According to r2SCAN, C3Si2Ti [P3m1] has a formation enthalpy of -0.27 eV/atom.
According to r2SCAN, Hf2Ti2N3 [C2/m] has a formation enthalpy of -1.75 eV/atom.
According to PET-OMat-S+D3(BJ) (machine-learned potential), ordered Sb2Se0.5Te2.5 [P2/m] has a formation enthalpy of -0.16 eV/atom.
According to PBEsol, MnRuCoSi [F-43m] has a formation enthalpy of -0.42 eV/atom.
According to PBEsol, Sn4Ge3Si3 [Imm2] has a formation enthalpy of 0.10 eV/atom.
According to LDA, Br2ClRb [Cm] (remark: doubtful: it includes the strain energy of another functional's geometry) has a formation enthalpy of -1.24 eV/atom.
At the PBEsol level, Nb8NiPt3 [C2/m] shows a formation enthalpy of -0.35 eV/atom.
At the r2SCAN level, Au2S3Se3Sr2Y2 [Pm] shows a formation enthalpy of -1.72 eV/atom.
According to PET-OMat-S (machine-learned potential), Ag3In [Pmmn] has a formation enthalpy of -0.06 eV/atom.
At the r2SCAN level, CuF6Pt [R-3] shows a formation enthalpy of -1.63 eV/atom.
At the r²SCAN+SOC level, Mo5Ta4Ti [P4/mmm] (remark: doubtful: it includes the strain energy of another functional's geometry) shows a formation enthalpy of -0.16 eV/atom.
According to LDA, AlGaSSe [P-3m1] (remark: doubtful: it includes the strain energy of another functional's geometry) has a formation enthalpy of -0.70 eV/atom.
According to HSE06, AgBO2 [I-42d] has a formation enthalpy of -1.45 eV/atom.
At the MACE-MPA-0 (machine-learned potential) level, MnSe4Sn [C2/m] (remark: doubtful: it includes the strain energy of another functional's geometry) shows a formation enthalpy of -0.39 eV/atom.
In experiments on CaSi2 (R-3m), the formation enthalpy is -113 kJ/mol (give or take 0.017, at 298 K, from vapour pressures by Knudsen effusion). At the PBEsol level, 6R-CaSi2 shows a formation enthalpy of -0.42 eV/atom.
At the PBEsol level, Ti5NbZn6 [Immm] shows a formation enthalpy of -0.20 eV/atom.
At the vdW-DF3-opt1 level, CuInPd2 [I4/mmm] (remark: doubtful: it includes the strain energy of another functional's geometry) shows a formation enthalpy of -0.41 eV/atom.
At the MACE-MPA-0 (machine-learned potential) level, Ge2Rh5Si [Pmc2_1] shows a formation enthalpy of -0.57 eV/atom.
According to LDA, W2IrRh [I4/mmm] (remark: doubtful: it includes the strain energy of another functional's geometry) has a formation enthalpy of -0.25 eV/atom.
According to WC, Ti2TaSiGe5 [C2] (remark: doubtful: it includes the strain energy of another functional's geometry) has a formation enthalpy of -0.47 eV/atom.
According to optPBE-vdW, B2W3 [P4/mbm] (remark: doubtful: it includes the strain energy of another functional's geometry) has a formation enthalpy of -0.22 eV/atom.
At the MACE-MPA-0 (machine-learned potential) level, NiPt3Rh [Cm] shows a formation enthalpy of -0.04 eV/atom.
According to MS0, ClI2Rh [C2/m] (remark: doubtful: it includes the strain energy of another functional's geometry) has a formation enthalpy of -0.59 eV/atom.
According to r²SCAN+D3(BJ), CsHgKTe [P4_222] (remark: doubtful: it includes the strain energy of another functional's geometry) has a formation enthalpy of -0.91 eV/atom.
According to LDA, CrTiV2 [P4/mmm] (remark: doubtful: it includes the strain energy of another functional's geometry) has a formation enthalpy of 0.03 eV/atom.
At the mBEEF level, Ag3Au3Mg2 [Immm] (remark: doubtful: it includes the strain energy of another functional's geometry) shows a formation enthalpy of -0.33 eV/atom.
According to mBEEF, Ca3Sn [P63/mmc] (remark: doubtful: it includes the strain energy of another functional's geometry) has a formation enthalpy of -0.44 eV/atom.
At the r2SCAN level, GaInN2Sc4 [P-6m2] shows a formation enthalpy of -1.36 eV/atom.
At the PBEsol level, Ca4La [R-3m] shows a formation enthalpy of 0.04 eV/atom.
At the PBEsol level, Ge3Si2Sn [Pm] shows a formation enthalpy of 0.06 eV/atom.
According to r2SCAN, Ni3Si4 [C2/m] has a formation enthalpy of -0.36 eV/atom.
According to TM, Cl6K3Y [R-3] has a formation enthalpy of -2.25 eV/atom.